DFT (PBE) gives B2 LaHg a volume of 30.3 Å³ per atom. Measurements on it find a volume of 28.25 Å³/atom (diffraction).